Computed values

When Ge4SiC3 (P3m1) is calculated with rev-vdW-DF2, the formation energy is 0.73 eV/atom.
When NaCaLaBr6 (P312, no. 149) is calculated with PBEsol, the formation energy is -2.03 eV/atom.
When Sc4Ga3BN8 (Pm, no. 6) is calculated with PET-OMat-S (machine-learned potential), the formation energy is -1.01 eV/atom.
When AlB2As3 (P-6m2, no. 187) is calculated with optB88-vdW, the formation energy is 0.23 eV/atom.
We ran PBE+U on EuNd2Se4 (I-42d, no. 122) and found that its formation energy is -2.21 eV/atom.
When Dy2V2O7 (Fd-3m, no. 227) is calculated with PBE+U, the formation energy is -3.25 eV/atom.
We ran SevenNet-0 (machine-learned potential) on CuInAl (F-43m) and found that its formation energy is -0.02 eV/atom.
We ran PET-OMat-S (machine-learned potential) on YInAlN3 (Imm2, no. 44) and found that its formation energy is -0.76 eV/atom.
We ran AM05 on Ga6P5As (P3m1, no. 156) (remark: doubtful: it includes the strain energy of another functional's geometry) and found that its formation energy is -0.39 eV/atom.
We ran r²SCAN on CoAu2InSb (P3m1, no. 156) (remark: doubtful: it includes the strain energy of another functional's geometry) and found that its formation energy is 0.13 eV/atom.
We ran PBE+D3 on InGaSSe (R3m, no. 160) (remark: doubtful: it includes the strain energy of another functional's geometry) and found that its formation energy is -0.61 eV/atom.
We ran PET-MAD-S 1.6 (machine-learned potential) on YGaSe2H2 (Pmm2, no. 25) and found that its formation energy is -0.61 eV/atom.
We ran revTPSS on PbSnPCl (R3m, no. 160) (remark: doubtful: it includes the strain energy of another functional's geometry) and found that its formation energy is -0.39 eV/atom.
We ran SevenNet-l3i5 (machine-learned potential) on KLaSn2O6 (P4/mmm, no. 123) and found that its formation energy is -2.12 eV/atom.
When TaVS5 (I4mm) is calculated with TPSS (remark: doubtful: it includes the strain energy of another functional's geometry), the formation energy is -0.38 eV/atom.
Experimentally, Al2Pt (Fm-3m) has a formation enthalpy of -252 kJ/mol (quoted from the de Boer and Pretorius compilations). We ran r²SCAN on Al2Pt (P4/mmm, no. 123) and found that its formation energy is -0.66 eV/atom.
We ran PBE on Pb2GaNbO6 (Amm2, no. 38) (remark: doubtful: it includes the strain energy of another functional's geometry) and found that its formation energy is -1.81 eV/atom.
We ran PBEsol+D3(BJ) on delafossite silver indium oxide (R-3m, no. 166) (remark: doubtful: it includes the strain energy of another functional's geometry) and found that its formation energy is -1.07 eV/atom.
When AgLi2N (P4/mmm, no. 123) is calculated with PBEsol, the formation energy is -0.14 eV/atom.
We ran r²SCAN on Si3C2Ge (Cm) and found that its formation energy is 0.16 eV/atom.
We ran LDA on PtPbSeTe (P4/mmm, no. 123) (remark: doubtful: it includes the strain energy of another functional's geometry) and found that its formation energy is -0.07 eV/atom.
When CuBiCl4 (C2/m, no. 12) is calculated with LDA, the formation energy is -0.84 eV/atom.
When Mn3SeTe2 (P-3m1, no. 164) is calculated with PBEsol, the formation energy is -0.04 eV/atom.
When Cd3Hg3S5Se (Cm, no. 8) is calculated with PET-OMat-S (machine-learned potential), the formation energy is -0.39 eV/atom.